NH4Y(SO4)2·H2O (P21/c): theory against experiment

Volume
- calculated, r2SCAN: 10.05 Å³/atom
- measured: 10.08 Å³/atom (296 K, diffraction)